With DFT (LDA), we obtain for ZrMoAl6 (P4/mmm, tetragonal) a mean atomic volume of 15 Å³ per atom.
With DFT-PBEsol, we obtain for YZrO2 (P4/mmm, tetragonal) a ΔH_f of -2.7 eV/atom.
Calculations on MgBi2HfO6 (R3, rhombohedral) (+4.5% shear strain between [11-20] and [0001]) with SevenNet-0 (machine-learned potential) yield an energy relative to the unstrained structure of 3.321 meV per atom and a shearing stress of 1.703 GPa.
Calculations on LuZrGe4 (Pm, monoclinic) with DFT-r2SCAN yield a Zr-site bond length averaged over the 10 nearest neighbours of 2.908 Å.
With DFT-PBEsol, we obtain for NaLa2CsTe4 (P2/m, monoclinic) a bulk elastic modulus of 27 GPa.
With DFT-HSE06, we obtain for Mo2VSi6 (C222, orthorhombic) (on the lattice of Ti2VSi6) a calculated energy band gap of 0.0 eV.
Calculations on ordered MgSe0.4Te0.6 (I-4m2, tetragonal) with DFT-PBEsol yield a mean atomic volume of 30 Å³ per atom.
Calculations on ZnMoO4 (zinc molybdenum oxide) (I4_1/a, tetragonal) (at 12 GPa) with TM yield a calculated energy band gap of 1.4 eV. When ZnMoO4 (wolframite, P2/c) at ambient pressure is measured, the band gap is 3.22 eV.
With DFT-HSE06, we obtain for Ca2PtSe (P4/mmm) a calculated minimum direct energy gap of 1.565 eV and a directionally averaged hole effective mass (harmonic mean) of 0.268 mₑ.
Calculations on YHfRuAg (P4mm, tetragonal) with PET-MAD-S 1.6 (machine-learned potential) yield a ΔH_f of -0.5 eV/atom.
With DFT-r2SCAN, we obtain for HfV2O (Cmmm, orthorhombic) a total magnetic moment per atom of 0.3 μB/atom.
Calculations on SrSnV2O8 (P-3m1, trigonal) with LDA+U yield an orientationally averaged electronic relative permittivity ε_r,∞ of 3.674, a polarization-averaged long-wavelength refractive index of 1.917 and an optical birefringence (extraordinary minus ordinary) of -0.062.
Calculations on Co3Al (I4/mmm, tetragonal) with DFT-PBEsol yield a total magnetic moment per atom of 1.0 μB/atom.
Calculations on Au4Si (I-42m) (-3% uniaxial strain along [110]) with r2SCAN+D3(BJ) yield a mean atomic volume of 18 Å³ per atom.
With DFT-PBEsol, we obtain for HgZnSe2 (P3m1) a ΔH_f of -0.4 eV/atom.
With rSCAN, we obtain for Y6Si3Te2S (C2/m, monoclinic) (remark: doubtful: it includes the strain energy of another functional's geometry) an alloy formation enthalpy from the P4/mmm parent compounds Y2SiTe and Y2SiS of 5.196 meV per atom.
Calculations on Ag2ZnBr4 (I-4, tetragonal) (on the lattice of Ag2ZnCl4) with DFT-PBEsol (remark: without LO-TO splitting) yield a highest phonon wavenumber at q = 0 (without LO–TO splitting) of 238 1/cm.
With DFT-PBEsol, we obtain for AuSiAs (R3m, rhombohedral) (+3% uniaxial strain along [11-20], other dimensions held) (remark: doubtful) a low-frequency dielectric constant of 14.
Calculations on PdPt2Se6 (R-3, rhombohedral) with rVV10 yield a DOS within ~0.4 eV of E_F of 0.368 states/eV per atom, a max. Γ phonon freq. (computed cell) of 211.4 1/cm and an alloy formation enthalpy from the P-3m1 parent compounds PdSe2 and PtSe2 of 3.129 meV per atom.
Calculations on LaYGaSi (F-43m, cubic) with PBEsol+SOC yield a DOS within ~0.2 eV of E_F of 0.700 states/eV per atom and a Fermi-surface average of v_F of 4.181 10⁵ m/s.
Calculations on AlSCl (R3m, rhombohedral) with DSH yield a calculated minimum direct energy gap of 6.410 eV.
Calculations on Ti3NiRh2 (P4/mmm, tetragonal) with DFT-PBEsol yield a DOS within ~0.2 eV of E_F of 1.263 states/eV per atom, a VRH shear modulus G of 47.71 GPa, a Young's modulus (Voigt–Reuss–Hill average) of 132.5 GPa, an elastic stiffness c11 of 249.1 GPa, an elastic stiffness c12 of 163.0 GPa and an elastic stiffness c13 of 179.7 GPa.
Calculations on MgLa2TiO6 (C2/m, monoclinic) (+2.4% uniaxial strain along [001]) with r2SCAN+D3(BJ) (remark: without LO-TO splitting) yield a highest phonon wavenumber at q = 0 (without LO–TO splitting) of 724 1/cm. Measurements on unstrained MgLa2TiO6 (P21/c) find a highest zone-centre phonon of 722.2 cm⁻¹ (powder, Raman).
With DFT-PBEsol, we obtain for Ta2AuAl (Cmm2, orthorhombic) a room-temperature resistivity of 31 micro-ohm cm.
With DFT-r2SCAN, we obtain for ordered Cd0.2Hg0.8Se (I-4, tetragonal) a calculated energy band gap of 0.0 eV.
Calculations on MgMnAu3Sn (R3m) with DFT-HSE06 (remark: not the ground state) yield a DOS within ~0.4 eV of E_F of 0.301 states/eV per atom, a degree of spin polarisation around E_F of -15.33 % and a highest spin moment of any atom of 4.577 Bohr magnetons.
With DFT-HSE06, we obtain for Mg2Si (dimagnesium silicide) (Fm-3m, cubic) a calculated energy band gap of 0.6 eV. As measured, it has a band gap of 0.77 eV (antifluorite, 0 K, indirect).
With DFT-r2SCAN, we obtain for MgCu2SiS4 (Pmn21) (-1.2% biaxial strain in the (010) plane) an energy relative to the unstrained structure of 2.266 meV per atom and an average in-plane stress (tensile positive) of -1.628 GPa.
Calculations on ordered In1.5Al0.5Te3 (Cm, monoclinic) with HSE06+D3(BJ) yield a calculated minimum direct energy gap of 0.600 eV.
With r2SCAN+rVV10, we obtain for TiV2S4Se2 (P-3m1, trigonal) a DOS within ~0.2 eV of E_F of 0.360 states/eV per atom, a degree of spin polarisation around E_F of 70.55 % and a highest spin moment of any atom of 1.193 Bohr magnetons.
Calculations on PbHfO3 (lead hafnium oxide) (R3c, rhombohedral) with DFT-HSE06 yield a calculated energy band gap of 4.0 eV. In experiments on PbHfO3 (perovskite, Pbam), the band gap is 3.4 eV (optical measurement).
Calculations on rock-salt indium(II) telluride with DFT-r2SCAN yield a mean atomic volume of 30 Å³ per atom. Experiment gives InTe (Fm-3m) a volume of 29.22 Å³/atom (diffraction).